crystal & symmetry & system & functional & calculated band gap [eV] & experiment \\
\hline
TiNbCN & R3m & - & rev-vdW-DF2 & 0.00 & - \\
SrPbHf2O6 & Pmm2 & - & PBE0@PBE & 5.40 & - \\
Y2TaSbO8 & Cm & - & r2SCAN & 3.82 & - \\
KS & P-62m & - & PBE & 1.48 & - \\
ordered Ta0.6Nb0.4C & R-3m & -0.5% biaxial strain in the (0001) plane & PBEsol & 0.00 & - \\
Ta3Ir2Co6Al & Cm & - & vdW-DF-C09 & 0.00 & - \\
AgCuPdSb & F-43m & on the lattice of AgCuPdAl & r2SCAN & 0.00 & - \\
AgAu2Bi & F-43m & - & PBEsol & 0.00 & - \\
trigonal Te & - & - & r²SCAN+D4 & 0.43 & band gap 0.33 eV (hexagonal) \\
Pd2CoNiSn2Si2 & Pm & on the lattice of Pd2CoNiGe2Si2 & revPBE & 0.00 & - \\
InTe & P-6m2 & - & PBE0 & 1.46 & InTe (I4/mcm): band gap 0.22 eV (polycrystal, optical absorption) \\
LiVO2 & R-3m & -2% uniaxial strain along [0001] & PBEsol & 0.00 & - \\
HfWO5 & Pm & +3.6% shear strain between [010] and [001] & HSE06@PBE & 3.33 & - \\
rock salt TaC & Fm-3m & -0.75% uniaxial strain along [111] & LDA & 0.00 & - \\
beta-Li3Sb & - & on the lattice of Li3Bi & GW (G0W0 from PBE) & 1.26 & unstrained Li3Sb (β, Fm-3m): band gap 1.25 eV \\
Li2MnFeO4 & P2 & -1.5% biaxial strain in the (001) plane & PBEsol & 0.00 & - \\
Pb3SnSTe3 & P4/mmm & - & r2SCAN & 0.00 & - \\
zinc blende InN & - & -4.5% biaxial strain in the (001) plane, other dimensions held & HSEsol & 0.59 & unstrained InN (zincblende, F-43m): band gap 0.61 eV (direct) \\
ordered CdTe0.5Se0.5 & P-4m2 & - & revPBE & 0.55 & - \\
ordered Sn0.5Si0.5O2 & Pmn21 & - & vdW-DF-C09 & 1.62 & - \\
CoPd2Au2Cu & Pm & - & PBE & 0.00 & - \\
LiCdPO4 & I-4 & - & HSE06@PBE & 4.82 & - \\
Sc2O3 & R-3c & -2% uniaxial strain along [1-100] & HSE03 & 5.79 & unstrained Sc2O3 (Ia-3): band gap 6.3 eV \\
Ag4PdCuSn2 & Pm & -0.75% biaxial strain in the (001) plane & PBEsol & 0.00 & - \\
ordered Hf0.5Zr0.5O2 & P-4m2 & - & SCAN & 4.82 & - \\
TiTaO4 & P-421m & -2.25% biaxial strain in the (001) plane & SCAN & 0.24 & - \\
cubic AlF3 & - & +2% biaxial strain in the (001) plane, other dimensions held & GW (G0W0 from PBE) & 12.07 & unstrained AlF3 (R-3c): band gap 11.0 eV (approximate value) \\
Pb2ZrSnO6 & Pmm2 & on the lattice of Pb2ZrTiO6 & LDA & 2.25 & - \\
Re3B & Cmcm & -0.5% biaxial strain in the (001) plane & PBEsol & 0.00 & unstrained Re3B (Cmcm): band gap 0 eV (a metal, no gap) \\
W3MoSe12 & P4 & - & revPBE & 0.35 & - \\
ordered MoS1.5Se0.5 & - & two-dimensional crystal & PBE0@PBE & 2.91 & - \\
Ga6P5As & P-4m2 & - & HSE06@PBE & 2.10 & - \\